First-principles data

Formula	Space group	Case	experimental value	Theory	Remark	Result
MoTlOCl4	#5	biaxial ε_∥ = -1.5%, (100) plane	-	rVV10	-	maximum local spin moment 0.458 μ_B; energy relative to the unstrained structure 1.662 meV per atom; mean biaxial stress (tension positive) -0.772 GPa
Na3UO4	#139	-	-	LDA+U	-	maximum local spin moment 1.077 μ_B
Nd2AuZnSi2	#187	at 6 gigapascals	-	HSE03	doubtful: the run may have ended in a false, metastable or unconverged electronic or spin state	maximum local spin moment 3.480 μ_B
gadolinium vanadate	#125	uniaxial [110] strain of -1%	-	HISS	-	maximum local spin moment 6.953 μ_B; energy relative to the unstrained structure 0.589 meV per atom; uniaxial stress (tension positive) -1.579 GPa
YbNi4Zn	#216	constrained to the YbNi4Au lattice	-	DFT-r2SCAN	4f moments left out	maximum local spin moment 0.397 μ_B
PbSc2RuO6	#146	+2% (0001) biaxial strain, out-of-plane dimension fixed	-	DFT-HSE06	-	maximum local spin moment 1.354 μ_B; energy relative to the unstrained structure 11.63 meV per atom; mean biaxial stress (tension positive) 7.059 GPa
Fr2MnI2Cl4	#139	biaxial ε_∥ = +0.5%, (001) plane	-	DFT-PBEsol	-	maximum local spin moment 2.911 μ_B; energy relative to the unstrained structure 0.124 meV per atom; mean biaxial stress (tension positive) 0.138 GPa
bismuth chromite	#167	-	BiCrO3 (C2/c): ordered moment = 2.55 μB (for Cr, by neutron diffraction)	WC	not the ground state	maximum local spin moment 2.640 μ_B
CuSiSO2	Pmc21	at 1 GPa	-	vdW-DF-C09	doubtful: the run may have ended in a false, metastable or unconverged electronic or spin state	maximum local spin moment 0.000 μ_B
spinel nickel germanate	-	biaxial ε_∥ = +2%, (001) plane	unstrained Ni2GeO4 (spinel, Fd-3m): ordered moment = 2.2 μB (for Ni, neutron diffraction)	DFT-PBEsol	-	maximum local spin moment 1.562 μ_B; energy relative to the unstrained structure 6.888 meV per atom; mean biaxial stress (tension positive) 5.452 GPa
CoZnSn2O6	#146	-	-	DFT-HSE06	-	maximum local spin moment 2.696 μ_B
CdI2-type vanadium diiodide	-	uniaxial [1-100] strain of +3%	-	DFT (LDA)	-	maximum local spin moment 2.488 μ_B; energy relative to the unstrained structure 4.675 meV per atom; uniaxial stress (tension positive) 1.731 GPa